Compound & Symmetry & System & Theory & Remark & Result & lab value \\
\hline
La2PbI2 & P-3m1 & free-standing 2D crystal, N = 2 layers & r²SCAN+rVV10 & - & hole effective mass mh* harmonically averaged over directions 0.551 mₑ & - \\
CsRbAuCl (11-20) surface & R3m & 7.2 Å slab & r²SCAN+D3(BJ) & - & ionisation energy 4.6 eV & - \\
Pd3Ni & C2/m & Fe substituting for Pd (site 1 of 3), 1 in 24 & N12 & - & N(E) within ~0.4 eV of EF 1.478 states/eV per atom; electron spin polarization in an energy window around EF -37.51 %; total spin moment ms of the cell 14.96 μB; maximum local spin moment 3.057 μB & - \\
ε-iron monosilicide & - & Sn_Fe center, 1 out of 16 & BLYP & - & calculated E_LUMO − E_HOMO 0.000 eV & - \\
PtCu3Zn4 & Pmma & Al_Zn center (site 2 of 2), 1 out of 16 & DFT (PBEsol) & - & substitution energy -0.5 eV & - \\
BaSn3 & P63/mmc & (0001) surface, 8.1 Å film & PET-OMAD-S (machine-learned potential) & - & surface energy γ 0.4 J/m2 & - \\
Ti5Te4 & I4/m & - & DFT (PBEsol) & - & unit-cell edge length a 10.08 angstrom; lattice parameter c 3.658 angstrom & a = 10.164, c = 3.772 Å (tetragonal) \\
ordered Hf0.8Zr0.2S2 & C2/m & free-standing 2D crystal, N = 2 layers & DFT-LDA & - & ionisation energy 6.5 eV & - \\
ordered Hf0.5Ti0.5S2 & P2_1/m & S_i⁰ center, 36-atom cell, chemical potentials of the pure elements & N12 & doubtful: it includes the strain energy of another functional's geometry & energy of formation 0.9 eV & - \\
ordered K1.25Li0.75O & P-43m & - & MACE-MPA-0 (machine-learned potential) & doubtful: the cell and its end members may not have kept one structure & ΔE_mix vs. Fm-3m Li2O and Fm-3m K2O 298.6 meV per atom & - \\
SnSeTe (100) surface & C2/m & 11.6 Å slab & HSE06 hybrid DFT & - & calculated band gap 0.0 eV & - \\
scheelite-type scandium vanadate & I4_1/a & - & PBEsol+U & - & V/N 10 A^3/atom & ScVO4 (I41/amd): volume = 11.79 Å³/atom (296 K, diffraction) \\
Pd2InF8 & C2/m & - & HSE06 hybrid DFT & - & N(E) within ~0.4 eV of EF 0.126 states/eV per atom & - \\
ordered Hf0.5Ti0.5Te2 & P2/m & free-standing 2D crystal, 1L nanosheet & r²SCAN+D3(BJ) & - & electron work function 4.9 eV & - \\
InB4P5 & Imm2 & Si_In center, 1 out of 5 & DFT (PBEsol) & doubtful: it relaxed to a cell whose proportions differ from the given one's by over 8% & substitution energy -0.6 eV & - \\
SrCaNI & P6_3mc & V_N⁰ center, 32-atom cell, chemical potentials of the pure elements & r2SCAN meta-GGA & - & energy of formation 3.5 eV & - \\
Mg2SnSiAs4 (100) surface & I-4 & 12.0 Å slab & HSE06 hybrid DFT & - & calculated Eg (direct) 1.462 eV & - \\
Ag4Cu3 & R-3m & V_Cu⁰ center (next to 12 Cu), supercell of 28 atoms & r²SCAN+SOC & - & N(E) within ~0.4 eV of EF 0.276 states/eV per atom & - \\
Y3GaO & Pm-3m & - & HSE06 hybrid DFT & - & N(E) within ~0.4 eV of EF 0.520 states/eV per atom & - \\
alpha-uranium trioxide (10-10) surface & P-3m1 & 19.5 Å slab & rVV10+U & - & CBM depth below vacuum 5.8 eV & - \\
GaAl3P2As2 (11-20) surface & P3m1 & 3.9 Å slab & HISS & doubtful: it includes the strain energy of another functional's geometry & surface energy γ 0.7 J/m2 & - \\
Ca5Ge3 & I4/mcm & Al_Ge center (9-fold site), 1 out of 12 & HSE06 hybrid DFT & doubtful: it includes the strain energy of another functional's geometry & substitution energy 1.6 eV & - \\
WCr2 (10-10) surface & P6_3/mmc & 12.4 Å slab & HSE06 hybrid DFT & - & calculated band gap 0.0 eV & - \\
HfZrNi3 & Cmc21 & - & HSE06 hybrid DFT & - & calculated band gap 0.0 eV & - \\
ordered Zr0.5Ti0.5Ni2 & Cmmm & - & PET-OMat-S (machine-learned potential) & - & ΔE_mix vs. I4/mmm TiNi2 and I4/mmm ZrNi2 21.44 meV per atom & - \\
ScZrN2 (110) surface & P4/mmm & 6.8 Å slab & HSE06 hybrid DFT & - & electron work function 2.0 eV & - \\
NiAgCu4Al2 (11-20) surface & R3m & 10.3 Å slab & r²SCAN+rVV10 & doubtful & N(E) within ~0.2 eV of EF 0.386 states/eV per atom & - \\
TlNiGaF6 & P312 & (11-20) surface, 5.2 Å film & r²SCAN+rVV10 & - & ionisation energy 6.3 eV & - \\
ordered Mg0.25Zn0.75O (010) surface & Cmcm & 7.8 Å slab & DFT (PBEsol) & - & CBM depth below vacuum 4.5 eV & - \\
Ga2Al3PAs4 & R3m & Zn_Al center (site 2 of 3), 1 out of 21 & DFT (PBEsol) & - & substitution energy 1.2 eV & - \\
SnTiO3 & P2_1/m & - & HSE06 hybrid DFT & - & unit-cell edge length a 6.440 angstrom; lattice parameter b 3.663 angstrom; lattice parameter c 6.830 angstrom; calculated density 4.754 g/cc; average nearest-neighbor distance 1.876 angstrom; interaxial angle β in the conventional cell 111.5 degrees & - \\
Zr4RhCo & I422 & H_i⁰ center, supercell of 24 atoms & r2SCAN meta-GGA & - & N(E) within ~0.4 eV of EF 1.056 states/eV per atom & - \\